First-principles data

We ran PET-OMAD-S (machine-learned potential) on RuIr (space group P4/mmm) and found that its volume per atom is 14 Å3/atom.
When Si4Ge3C (space group Cm) is calculated with GFN1-xTB (tight binding), the volume per atom is 20 Å3/atom.
We ran SevenNet-l3i5 (machine-learned potential) on MgSnSTe (space group R3m) and found that its volume per atom is 26 Å3/atom.
We ran DFT-LDA on 3R-TaS<sub>2</sub> and found that its volume per atom is 18 Å3/atom. When TaS2 (Fmm2) is measured, the volume is 35.06 Å³/atom (diffraction).
When ordered Ge<sub>0.25</sub>Si<sub>0.75</sub> (space group P2/m) is calculated with GGA-PBEsol, the volume per atom is 21 Å3/atom.
When BaPbHf<sub>2</sub>O<sub>6</sub> (space group P4/mmm) is calculated with GGA-PBEsol, the volume per atom is 14 Å3/atom.
We ran r²SCAN+rVV10 on MnCl<sub>3</sub> (space group P3<sub>2</sub>12) (remark: not the ground state) and found that its volume per atom is 23 Å3/atom.
When Ta<sub>9</sub>FeCoS<sub>6</sub> (space group P-6) is calculated with revPBE (remark: doubtful), the volume per atom is 18 Å3/atom.